Calculated properties

compound; space group; system; method; atomic volume [A^3/atom]; measured
Zn2HgS3; P3m1; -; DFT (PBEsol); 21.2; -
NiFeMn2; P2/m; ε_biax = -0.8% in the (001) plane; MEAM (force field); 11.8; -
Pb3Ge2Sn; P3m1; -; PET-MAD-S 1.6 (machine-learned potential); 34.1; -
Cd2PI; P3m1; uniaxial [11-20] strain of +1%; MACE-MPA-0 (machine-learned potential); 32.7; -
SnAgLi2; Fm-3m; -; r2SCAN meta-GGA; 17.1; volume 17.68 Å³/atom (diffraction)
FeKSe2; C2/c; ε_biax = +1% in the (001) plane; SevenNet-l3i5 (machine-learned potential); 28.2; -
SnGeSi2O8; Imm2; uniaxial [010] strain of +1%; PET-MAD-S 1.6 (machine-learned potential); 9.3; -
HfSe2; P42/nmc; under 1 GPa; PET-OMat-S+D3(BJ) (machine-learned potential); 23.1; -
cubic SnK2Cl6; -; uniaxial [111] strain of -1%; DFT (PBEsol); 27.2; unstrained SnK2Cl6 (Fm-3m): volume 27.45 Å³/atom (diffraction)
ordered In0.5Ga0.5N; P-6m2; -; GFN1-xTB (tight binding); 14.6; -
ordered In0.5Ga0.5Sb; F-43m; -; SevenNet-0 (machine-learned potential); 33.3; -
CuCo; C2/m; -; EAM (force field); 11.5; -